First-principles data

| Compound | Symmetry | System | Theory | Remark | Result | measured |
|---|---|---|---|---|---|---|
| CrPdAs | Pnma | - | HSE06 | doubtful: it includes the strain energy of another functional's geometry | ΔHf -0.47 eV atom⁻¹ | - |
| Co2B (dicobalt boride) | I4/mcm | - | SOGGA11 | - | electronic density of states near the Fermi level (within about 0.4 eV) 1.151 states/eV per atom; spin polarisation near the Fermi level -43.40 %; largest on-site spin moment 0.853 Bohr magnetons | ordered moment = 0.76 μB (tetragonal I4/mcm, for Co, magnetization) |
| (11-20) ZnSnSbBi surface | R3m | 9.1 Å film | r²SCAN | - | work function 4.41 eV | - |
| (10-10) SrSn2Se3 surface | P-3m1 | 3.7 Å film | PBEsol | - | surface energy per unit area 0.46 J/m2 | - |
| (11-20) Cs3K2AuAs2 surface | R-3m | 6.0 Å film | r²SCAN | doubtful: the result may have an error that comes from the set-up or the analysis | electron affinity χ 1.40 eV | - |
| (110) Ca4Mg surface | I4/m | 13.6 Å film | MEAM (force field) | - | surface energy per unit area 0.40 J/m2 | - |
| HfFeGe | P4/nmm | (001) surface, 12.4 Å film | LDA | - | electronic density of states near the Fermi level (within about 0.2 eV) 0.377 states/eV per atom | - |
| Mg4IrZn | I4/mcm | Pt substituting for Ir, 1 in 8 | r²SCAN | - | electronic density of states near the Fermi level (within about 0.4 eV) 0.380 states/eV per atom | - |
| Zr6PdBi2 | P31m | Sn substituting for Bi (Sn_Bi), 1 in 6 | MS-B86bl | - | electronic density of states near the Fermi level (within about 0.4 eV) 0.786 states/eV per atom | - |
| HfZrAg | I4mm | (110) surface, 6.8 Å film | HSE06 | - | electronic density of states near the Fermi level (within about 0.2 eV) 1.053 states/eV per atom | - |
| AlB2-type uranium diboride | - | neutral B vacancy (V_B), 36-atom cell | HSE06 | - | electronic density of states near the Fermi level (within about 0.4 eV) 0.628 states/eV per atom | - |
| YSc2Al3N6 | P-3m1 | neutral Sc vacancy, 48-atom cell | PBE0 | doubtful: the moment doesn't fit the electron count, so bands are partly filled on this k-mesh | computed largest energy gap near the Fermi level 0.490 eV; computed E_gap (HOMO-LUMO) 0.000 eV; net μ_spin per cell 1.5 Bohr magnetons; largest on-site spin moment 0.300 Bohr magnetons | - |
| MgYPt2 | Fm-3m | neutral Pt vacancy (V_Pt), 32-atom cell | BEEF-vdW | - | electronic density of states near the Fermi level (within about 0.4 eV) 0.452 states/eV per atom | - |
| Ni7Sn | P-6m2 | - | r²SCAN | - | lattice constant a 5.090 angstrom; lattice parameter c 4.144 angstrom | - |
| (100) CaCuAl surface | Pnma | 14.0 Å film | r²SCAN | - | work function 3.90 eV | - |
| Hf2NbC3 | P-3m1 | Ta substituting for Hf, 1 in 8 | PBEsol | - | electronic density of states near the Fermi level (within about 0.4 eV) 0.256 states/eV per atom | - |